Within linear response in PBEsol, C₂MoNTi₂ (#194) is found to have an electron-phonon coupling λ of 0.79.
Within r2SCAN, Mg3NbN3F (Pmmm) is found to have a width of the clear window above the lowest plasmon of 1.16 eV, a width of the hyperbolic range of photon energy of 0.70 eV, a chroma C* of 16, a lightness L* of 41, a redness a* of -2 and a yellowness b* of -16.
N₄ScW₂ (#58) was studied in r2SCAN, where its energy of formation equals -1.05 eV/atom.
ordered Sr₂AgHg₀.₅Cd₁.₅V₃O₁₂ (#15) (temperature: 300) was studied in r2SCAN, where its lattice thermal conductivity in its best direction at 300 K by the Boltzmann equation in r2SCAN equals 1.05 W/(m K), its mean lattice thermal conductivity with one isotope of each element at 300 K by the Boltzmann equation in r2SCAN equals 0.99 W/(m K), its share of the heat-carrying phonons' scattering that is by four-phonon collisions at 300 K by the Boltzmann equation in r2SCAN equals 17.7 %, its free path beyond which half of the heat is carried at 300 K by the Boltzmann equation in r2SCAN equals 2.3 nm, its lattice thermal conductivity along a at 300 K by the Boltzmann equation in r2SCAN equals 1.05 W/(m K) and its lattice thermal conductivity along b at 300 K by the Boltzmann equation in r2SCAN equals 1.04 W/(m K).
Within derived from AMSET without the carriers' screening of phonons (r2SCAN's bands fitted to HSE06's, with spin-orbit coupling), and from the phonons' Boltzmann equation (r2SCAN+rVV10), BiRh₃S₆ (#163) (temperature: 900, bands: hse06, carriers: holes, doping: 19) is found to have a peak figure of merit with holes at 900 K for the lattice scaled from 300 K of 0.64.
Within HSE06, ordered Cd₀.₅Zn₀.₅O (#26) is found to have a calculated band gap of 1.60 eV.
Within HSE06, Cs2NaInSb2 (Ibam) is found to have a calculated band gap of 1.29 eV.
ClMgSbSe₂ (#11) was studied in HSE06+D3, where its static permittivity equals 12.3.
Within r2SCAN+rVV10, BH₆P(010) surface (#31) is found to have a surface energy of 0.11 J/m2.
Within r2SCAN, SrB₆ (strontium hexaboride) (#221) is found to have a net moment of 0.00 μB/atom.
cubic AgIn₅S₈(100) surface (alternative termination) was studied in r2SCAN+rVV10, where its surface energy equals 0.55 J/m2.
ordered Al₂CSe₀.₅S₀.₅ (#82) was studied in r2SCAN, where its density equals 3.19 g/cm³, its energy above competing phases equals 8 meV/atom and its cohesive energy equals 5.02 eV/atom.
BaO₇P₂Pt (#12) was studied in r2SCAN+rVV10, where its volume equals 14.7 Å³/atom.
Co₃Ge₂Mg (#191) was studied in r2SCAN, where its density equals 6.95 g/cm³, its energy above competing phases equals 123 meV/atom, its cohesive energy equals 3.95 eV/atom and its states at Fermi level equals 0.38 per eV per atom.
Within r2SCAN, SiSe2 (I-4) is found to have an energy of formation of -0.50 eV/atom. In experiments on SiSe2 (Ibam), the formation enthalpy is -180 kJ/mol (298 K, thermochemical tables).
Within r2SCAN+U, AgCu₂O₆Sr₃ (#63) is found to have an energy of formation of -1.87 eV/atom.
LiMgO₄V (#74) was studied in r2SCAN+U, where its net moment equals 0.00 μB/atom.
NaNbO₂ (#194) was studied in r2SCAN, where its density equals 5.65 g/cm³, its energy above competing phases equals -90 meV/atom and its cohesive energy equals 5.76 eV/atom.
BrCY (#12) was studied in linear response in r2SCAN, where its electron-phonon coupling λ equals 0.72.
AlBN₂ (#115) (temperature: 300, grain: 20) was studied in r2SCAN, where its lattice thermal conductivity in its best direction at 300 K by the Boltzmann equation in r2SCAN equals 100.58 W/(m K), its mean lattice thermal conductivity with one isotope of each element at 300 K by the Boltzmann equation in r2SCAN equals 94.21 W/(m K), its share of the heat-carrying phonons' scattering that is by four-phonon collisions at 300 K by the Boltzmann equation in r2SCAN equals 2.6 %, its free path beyond which half of the heat is carried at 300 K by the Boltzmann equation in r2SCAN equals 68.1 nm, its lattice thermal conductivity along a at 300 K by the Boltzmann equation in r2SCAN equals 100.58 W/(m K) and its lattice thermal conductivity along b at 300 K by the Boltzmann equation in r2SCAN equals 100.58 W/(m K).
Within r2SCAN, Al₂OsPt (#123) is found to have a shear modulus of 131 GPa and a Young's modulus of 332 GPa.
CaO₃Tl₄ (#166) was studied in r2SCAN, where its bulk modulus equals 27 GPa.
PdAgAu (Cmmm) (spin-orbit: if heavy) was studied in the Boltzmann equation for a metal (on r2SCAN's electron-phonon coupling, with PBEsol's spin-orbit correction), where its phonon-limited resistivity at 300 K in r2SCAN, with any correction for spin-orbit coupling equals 3.36 μΩ cm, its phonon-limited resistivity at 300 K along the best direction in r2SCAN, with any correction for spin-orbit coupling equals 3.08 μΩ cm, its ratio of the highest to the lowest resistivity by direction in r2SCAN, with any correction for spin-orbit coupling equals 1.16, its mean free path of electrons at 300 K in r2SCAN, with any correction for spin-orbit coupling equals 41.6 nm, its Drude lifetime of the electrons at 300 K equals 43.6 fs and its resistivity at 300 K of a square wire 8 nm wide in r2SCAN, with any correction for spin-orbit coupling equals 17.8 μΩ cm.
Within r2SCAN, SrNb3O8 (Amm2) is found to have a bulk modulus of 196 GPa.